First-principles data

## face-centered cubic gold, +1.5% uniaxial deformation along [001]
WC results
remark: doubtful: the k-mesh, or the interpolation on it, may be too coarse
volume: 17.1 A^3/atom
measured: unstrained Au (Fm-3m): volume = 16.96 Å³/atom (diffraction)

## ZnCuIr4Sn4 in C2/m
optPBE-vdW results
volume: 18.7 A^3/atom

## SrAl2Y in Fm-3m
GGA-PBEsol results
volume: 25.5 A^3/atom

## 1T-tantalum diselenide, -2% uniaxial deformation along [1-100]
r²SCAN+rVV10 results
volume: 21.8 A^3/atom
measured: unstrained TaSe2 (P63/mmc): volume = 21.67 Å³/atom (diffraction)

## HfTi2GeO8 in Pmmm
AM05 results
volume: 10.7 A^3/atom

## KLaTe2 in R-3m
PET-OMAD-S (machine-learned potential) results
volume: 37.7 A^3/atom
measured: volume = 38.36 Å³/atom (diffraction)

## Ti2TaGeSi5 in C2
r²SCAN results
volume: 14.4 A^3/atom

## In5P2As3 in Imm2
GFN1-xTB (tight binding) results
volume: 27.4 A^3/atom

## Ti2SnN in R-3m
mBEEF results
volume: 14.5 A^3/atom

## InAl3P2As2 in Cm
r²SCAN results
volume: 22.9 A^3/atom

## GaBNP in P3m1, -3.6% equibiaxial strain in (0001)
PET-OMat-S (machine-learned potential) results
volume: 11.3 A^3/atom

## Ta4ZnGeC2 in P-6m2
r²SCAN results
volume: 14.2 A^3/atom

## InGaS2Se in Cmc21, -2.25% uniaxial deformation along [010]
r²SCAN+D3(BJ) results
volume: 22.9 A^3/atom

## ZnGa2STe2Se in P1, +1.6% biaxial strain in the (100) plane
GGA-PBEsol results
volume: 26.4 A^3/atom

## CaIn2PbBr6 in R3
r²SCAN+SOC results
volume: 36.9 A^3/atom

## BaMg2S3 in Immm
GGA-PBEsol results
volume: 22.5 A^3/atom